## ordered Ge₀.₈Si₀.₂ (I4₁/amd, #141)
HISS results
calculated smallest direct gap: 1.188 eV
measured: Ge0.8Si0.2 (hexagonal (lonsdaleite, 2H) random alloy, P63/mmc): band gap 0.57 eV (nanostructure, 4 K, photoluminescence)

## Zr2Si (P31m)
DFT-LDA results
D(E) averaged from about 0.4 eV below to about 0.4 eV above EF: 0.847 states/eV per atom

## Sr₄Bi₂O (P2₁/m, #11)
hybrid DFT (HSE06) results
calculated maximum bandgap in the neighbourhood of the Fermi energy: 0.520 eV
calculated highest occupied to lowest unoccupied eigenvalue gap: 0.520 eV

## NbNi3 (R-3m), (0001) surface, 12.8 Å film
hybrid DFT (HSE06) results
calculated bandgap energy: 0.00 eV

## Ca₂Ta₂O₇ (Fd3̄m, #227), Er-on-Ca substitution, 1 out of 8
SevenNet-l3i5 (machine-learned potential) results
energy of substitution: -0.98 eV

## ScZr₄Co₅ (P4/mmm, #123)
DFT (PBEsol) results
magnetization M: 0.35 μ_B/atom

## La2Cu2O5 (Pbam), (010) surface, 5.2 Å film
MACE-MPA-0 (machine-learned potential) results
surface energy per unit area: 0.51 J m⁻²

## hexagonal BaFeO₃, Si-on-O substitution (site 1 of 2), 1 out of 18
DFT (r2SCAN) results
average nearest-neighbor distance at the 2-coordinate dopant site: 1.604 Å
relative change in mean atomic volume: 13.12 %

## ordered PtSe₁.₆Te₀.₄ (P3̄m1, #164)
GFN1-xTB (tight binding) results
D(E) averaged from about 0.4 eV below to about 0.4 eV above EF: 0.346 states/eV per atom

## Nb₂V₂C₃(110) surface (C2/m, #12), 8.7 Å thin film
hybrid DFT (HSE06) results
remark: doubtful: it includes the strain energy of another functional's geometry
surface energy per unit area: 3.25 J m⁻²

## Al₆P₅Sb(100) surface (C2, #5), 17.7 Å thin film
BEEF-vdW results
calculated smallest direct gap: 1.000 eV

## Hf₂Pt₂S₃Se₅ (Cm, #8), nanosheet, 2L
HSE06+D3 results
calculated bandgap energy: 1.23 eV

## Mg₄Pd₃Au (R3̄m, #166)
PET-OMAD-S (machine-learned potential) results
elastic modulus C11: 155.8 GPa
elastic modulus C12: 75.20 GPa
elastic modulus C13: 54.28 GPa
elastic modulus C33: 174.5 GPa
elastic modulus C44: 20.62 GPa

## InP (P42/mnm), (001) surface, 18.7 Å film
hybrid DFT (HSE06) results
calculated smallest direct gap: 1.481 eV
measured: bulk InP (zincblende, F-43m): band gap 1.34 eV (298 K, direct)

## Fe3Pt5Ni2 (P2/m)
DFT (r2SCAN) results
average volume per atom: 13.6 Å³ per atom

## TaIr₂Ga (P4/mmm, #123), neutral interstitial H atom, supercell of 32 atoms
TM results
D(E) averaged from about 0.4 eV below to about 0.4 eV above EF: 0.365 states/eV per atom